Calculated properties

L12 LaSn3 [Pm-3m] was studied in PBEsol, where its lowest optical phonon at the zone centre (negative if imaginary) equals 59.30 cm⁻¹.

Within SevenNet-0 (machine-learned potential), trigonal HfMo3N4 [P-3m1] is found to have a bulk modulus of 355 GPa.

Within PBE, diamond-cubic Ge [Fd-3m] is found to have a volume of 24.0 Å³ per atom. As measured, it has a volume of 22.64 Å³/atom (298 K, diffraction).

Cu3Au-type Pt3Zn was studied in PBE+rVV10L, where its calculated band gap equals 0.00 eV.

monoclinic InScAl2O6 [Cm] was studied in LDA, where its calculated band gap equals 2.64 eV.

Within rSCAN, a 2D sheet of TiSTe is found to have a calculated band gap of 0.00 eV.

Within non-SCC DFTB (tight binding), orthorhombic SiO2 [Pna21] (+2.4% uniaxial strain parallel to [001]) is found to have an energy relative to the unstrained cell of 1.841 meV/atom and a uniaxial stress, positive in tension of 1.768 GPa.

cubic Ce3Sn [Pm-3m] (in the unit cell of La3Sn) was studied in PBE, where its net magnetic moment equals 1.01 μB per atom.

Within PBE, rock-salt ZnTe is found to have a formation energy of -0.17 eV per atom. Experimentally, ZnTe (F-43m) has a formation enthalpy of -28.1 kcal/mol (298 K).

MoP [P-6m2] (at 10 GPa) was studied in MS2, where its density of states within about 0.2 eV of the Fermi level equals 0.352 states/eV per atom and its mean Fermi velocity equals 6.670 10⁵ m/s.

Within PET-OMat-S (machine-learned potential), Sc2Pd2Pb [P4/mbm] is found to have a volume of 19.9 Å³ per atom.

Within PBEsol, Ti2Ta2Co5Ni [P4mm] (+2% uniaxial strain along [001], other dimensions held) is found to have a calculated band gap of 0.00 eV.

Within optB88-vdW, trigonal SnPtS4 [P3m1] is found to have a mean electron effective mass of 0.55 electron masses.

monoclinic Y2Bi2Se3Te3 [Cm] (under biaxial strain of -4.5% in the (100) plane) was studied in MACE-MPA-0+D3(BJ) (machine-learned potential), where its volume equals 28.9 Å³ per atom.

Within PBEsol, orthorhombic TiMn2NbO8 [Cmmm] (in the unit cell of TiV2NbO8) (remark: doubtful: differences from other cells or methods may come from unequal k-meshes, smearings or other settings) is found to have a largest spin moment on one atom of 2.498 μB.

Within PBEsol, tetragonal HfTiSe4 [P-4m2] (under 6 GPa) is found to have a change in volume of -5.796 %.

monoclinic CdAuP3 [C2/m] (under biaxial strain of -1% in the (010) plane) was studied in PBEsol, where its density of states at the Fermi level equals 0.220 states/eV per atom, its energy relative to the unstrained cell equals 1.439 meV/atom and its mean in-plane stress, positive in tension equals -1.101 GPa.

Within PBE, TiO2 [P3121] (remark: doubtful: it includes the strain energy of another functional's geometry) is found to have a formation energy of -2.98 eV per atom. Experimentally, TiO2 (phase not stated) has a formation enthalpy of -945.4 kJ/mol.

MgZnO2 [P3m1] (+2% biaxial strain in the (0001) plane, other dimensions held) was studied in PBEsol, where its mean electron effective mass equals 0.25 electron masses.

HfZrNb2N4 [Pmm2] was studied in r2SCAN, where its volume equals 11.2 Å³ per atom.

A 2D sheet of P2Se3 (uniaxial ΔL/L0 = +2% along the in-plane direction orthogonal to a shortest lattice vector) was studied in PBE (remark: doubtful: it relaxed to a cell whose proportions differ from the given one's by over 8%), where its mean electron effective mass equals 1.25 electron masses.

hexagonal LaCdGa [P-6m2] was studied in PBEsol, where its volume equals 24.3 Å³ per atom.

rhombohedral LuAl2GaO6 [R3] was studied in PBEsol (remark: without LO-TO splitting), where its highest zone-center phonon frequency equals 694 cm⁻¹.

Within PET-OMat-S (machine-learned potential), cubic Na3P [Fm-3m] (in the unit cell of Na3As) (remark: without LO-TO splitting) is found to have a highest zone-center phonon frequency of 174 cm⁻¹.